DFT results

1. 2H beta-gallium selenide, biaxial ε_∥ = +0.8%, (0001) plane: r2SCAN calculated smallest direct gap 1.161 eV [experiment: unstrained GaSe (P63/mmc): smallest direct gap = 1.97 eV (powder, diffuse reflectance)]
2. LiCuPO4 [#148]: PBE (remark: not the ground state) volume 12 Å³ per atom